Simulation summary

According to r²SCAN+D3(BJ), monoclinic C8H18N2Se4 (C2/m, No. 12) (fixed C8H18N2S4 cell) (remark: doubtful) has a hole mass (harmonic mean over directions) of 2.998 m_e.
According to DFT (PBEsol), monoclinic yttrium aluminum nitride YAlN2 (C2/m, No. 12) has a hole mass (harmonic mean over directions) of 0.384 m_e.
At the MS2 level, orthorhombic ordered GeS0.5Se0.5 (Pmn21, No. 31) (-0.8% (010) biaxial strain) shows a hole mass (harmonic mean over directions) of 0.325 m_e.
At the r2SCAN meta-GGA level, orthorhombic magnesium lutetium oxide MgLu2O4 (Cmce, No. 64) (remark: doubtful) shows a hole mass (harmonic mean over directions) of 2.039 m_e.
According to GFN1-xTB (tight binding), monoclinic B6As5Sb (Cm, No. 8) (+1% (001) biaxial strain) has a hole mass (harmonic mean over directions) of 0.198 m_e, an energy relative to the unstrained cell of 2.643 meV/atom and a mean in-plane stress, positive in tension of 3.058 GPa.
At the DFT (PBEsol) level, orthorhombic Bi2TeO6 (Aea2, No. 41) (+0.75% (001) biaxial strain) shows a hole mass (harmonic mean over directions) of 2.804 m_e, an energy relative to the unstrained cell of 0.799 meV/atom and a mean in-plane stress, positive in tension of 1.604 GPa.
At the WC level, SnBi4S7 (Cm) (-4.5% uniaxial strain along [100]) shows a hole mass (harmonic mean over directions) of 0.311 m_e.
At the WC level, trigonal calcium mercury oxide Ca2HgO3 (P-3m1, No. 164) (remark: doubtful) shows a hole mass (harmonic mean over directions) of 0.744 m_e.
According to rSCAN, tetragonal NaAlSiSe4 (I-4, No. 82) (fixed NaAlSiS4 cell) (remark: doubtful) has a hole mass (harmonic mean over directions) of 1.185 m_e.
Experiment gives CsPbBr3 (Pnma) a hole mass of 0.26 m_e (angle-resolved photoelectron spectroscopy). At the DFT (PBEsol) level, orthorhombic cesium lead tribromide shows a hole mass (harmonic mean over directions) of 1.432 m_e.
At the rSCAN level, cubic potassium barium phosphide KBaP (F-43m, No. 216) (-2.4% (110) biaxial strain) (remark: doubtful) shows a hole mass (harmonic mean over directions) of 1.282 m_e.
At the r2SCAN meta-GGA level, rhombohedral MgZn4Se2Te3 (R3m, No. 160) shows a hole mass (harmonic mean over directions) of 0.302 m_e.
According to LAK, triclinic SnC2N2O2 (P-1, No. 2) has a hole mass (harmonic mean over directions) of 1.134 m_e.
At the rVV10 level, orthorhombic C2HCl5 (Pnma, No. 62) (+2.4% strain along the [001] axis, no transverse cell relaxation) shows a hole mass (harmonic mean over directions) of 3.420 m_e, an energy relative to the unstrained cell of 0.544 meV/atom and a uniaxial stress, positive in tension of 0.332 GPa.
According to DFT-LDA, NaBa4Ta3O12 (Im-3m) (remark: doubtful) has a hole mass (harmonic mean over directions) of 3.034 m_e.
At the r2SCAN meta-GGA level, Gd3In5O12 (Ia-3d) shows a hole mass (harmonic mean over directions) of 2.285 m_e, a shear modulus (Hill average) of 56.87 GPa, a Young's modulus (Hill average) of 150.3 GPa, an elastic constant C11 of 213.9 GPa, an elastic constant C12 of 104.2 GPa and an elastic constant C44 of 58.28 GPa.
According to r²SCAN+rVV10, monoclinic LiCuGa2Se2S2 (C2, No. 5) has a hole mass (harmonic mean over directions) of 0.739 m_e.
At the rev-vdW-DF2 level, monoclinic Hf2TeSH2Br2 (Pm, No. 6) shows a hole mass (harmonic mean over directions) of 0.655 m_e and a median energy of the optical transitions of 4.809 eV.
According to DFT-LDA, H2Ca2O3 (P-3m1) (remark: doubtful) has a hole mass (harmonic mean over directions) of 1.328 m_e.
According to DFT-LDA, monoclinic Ga6PAs5 (C2, No. 5) (under uniaxial strain of +1% in the [100] direction) has a hole mass (harmonic mean over directions) of 0.057 m_e.
At the r2SCAN meta-GGA level, tetragonal strontium peroxide (I4/mmm, No. 139) (external pressure of 3 GPa) (remark: doubtful) shows a hole mass (harmonic mean over directions) of 2.359 m_e.
At the rVV10 level, monoclinic C2H6Zn (P21/c, No. 14) (external pressure of 2 GPa) (remark: doubtful) shows a hole mass (harmonic mean over directions) of 1.686 m_e.
At the DFT-LDA level, monoclinic C2H6N4Se2 (P21/c, No. 14) (external pressure of 4.5 GPa) (remark: doubtful) shows a hole mass (harmonic mean over directions) of 1.645 m_e.
According to DFT (PBEsol), tetragonal AlB4N5 (I-4, No. 82) (under uniaxial strain of -1.5% in the [001] direction) has a hole mass (harmonic mean over directions) of 0.631 m_e, an energy relative to the unstrained cell of 2.484 meV/atom and a uniaxial stress, positive in tension of -7.641 GPa.
At the LDA+U level, orthorhombic phosphoryl bromide (Aem2, No. 39) (remark: doubtful) shows a hole mass (harmonic mean over directions) of 2.060 m_e.
According to r2SCAN meta-GGA, orthorhombic ZnCd7SeTe7 (Pmm2, No. 25) has a hole mass (harmonic mean over directions) of 0.215 m_e.
At the LMBJ level, triclinic tin gold fluoride SnAu2F8 (P-1, No. 2) (remark: doubtful) shows a hole mass (harmonic mean over directions) of 5.629 m_e.
According to SCAN, Mg2CuAlSe4 (I-42m) has a hole mass (harmonic mean over directions) of 0.956 m_e.
According to mBEEF, Mg2TaN3 (C2/c) (+1.5% uniaxial strain along [010]) has a hole mass (harmonic mean over directions) of 0.609 m_e, an energy relative to the unstrained cell of 0.986 meV/atom and a uniaxial stress, positive in tension of 1.995 GPa.
According to r²SCAN+rVV10, orthorhombic CI2Se4 (Pna21, No. 33) (external pressure of 6 GPa) has a hole mass (harmonic mean over directions) of 1.378 m_e.
At the DFT-LDA level, C7H6N2 (P21) (at 1 GPa) (remark: doubtful) shows a hole mass (harmonic mean over directions) of 5.438 m_e.
At the r2SCAN meta-GGA level, tetragonal cadmium beryllium mercury sulfide CdBe2HgS4 (I-42m, No. 121) shows a hole mass (harmonic mean over directions) of 0.420 m_e.